DFT (r2SCAN) run on Al3LaCaO7 (space group P21, No. 4), (10-2)-oriented surface finished: specific surface energy = 1.29 J/m^2
r2SCAN+rVV10 run on TaOI3 (space group C2/m, No. 12), (40-1)-oriented surface finished: specific surface energy = 0.16 J/m^2
DFT (r2SCAN) run on Ga2PtZr (space group Cmcm, No. 63) finished: K_0 = 155 GPa
the study of doping limits (r2SCAN, against HSE06's band edges) run on BP (space group R3m, No. 160) finished: lowest Fermi level attainable by p-type doping, referenced to the VBM = -0.99 eV, n-type dopability limit below the conduction-band minimum (CBM) = -0.67 eV
DFT (r2SCAN) run on Al2Zn3Ca (space group P63/mmc, No. 194) finished: calculated density = 4.46 g/cm3, cohesive energy E_c = 2.46 eV per atom, DOS(E_F) = 0.334 per eV per atom
r2SCAN+U run on monoclinic CuO finished: shear elastic modulus = 29 GPa, Young's modulus = 80 GPa; vs experimental value: shear modulus 47 GPa (polycrystal, measured elastic data extrapolated to full density), Young's modulus 125 GPa (polycrystal, measured elastic data extrapolated to full density)
DFT (r2SCAN) run on LaSF (space group P63/mmc, No. 194) finished: calculated density = 4.47 g/cm3, energy above the convex hull of competing phases = 107 meV per atom, cohesive energy E_c = 5.94 eV per atom; vs experimental value: LaSF (tetragonal PbFCl type, P4/nmm): density 5.54 g/cm³ (298 K, directly measured, not X-ray)
r2SCAN+rVV10 run on CsY2Ga2Te2 (space group P-3m1) finished: net magnetic moment μ = 0.00 μ_B/atom
r2SCAN+rVV10 run on CdAl6As4Se4 (space group F-43m) finished: calculated density = 4.06 g/cm3, cohesive energy E_c = 3.82 eV per atom
DFT (r2SCAN) run on Al2BeSi2O8 (space group I41/acd, No. 142), (211)-oriented surface finished: specific surface energy = 1.82 J/m^2
DFT (r2SCAN) run on MoTiC2 (space group P63/mmc, No. 194), (20-23)-oriented surface finished: specific surface energy = 3.01 J/m^2
DFT (r2SCAN) run on Pt2Ni2H (space group R-3m, No. 166) finished: shear elastic modulus = 86 GPa, Young's modulus = 231 GPa
DFT (r2SCAN) run on Be3Zn2Te5 (space group P21, No. 4) finished: net magnetic moment μ = 0.00 μ_B/atom
hybrid DFT (HSE06) run on Ga2CoLi (space group Fm-3m, No. 225) finished: calculated VBM–CBM gap = 0.00 eV
DFT (r2SCAN) run on Ga4Au3Ba (space group P4/mmm, No. 123), (113)-oriented surface finished: specific surface energy = 0.77 J/m^2
DFT (r2SCAN) run on In4BaO7 (space group C2/c, No. 15), (100)-oriented surface finished: specific surface energy = 0.87 J/m^2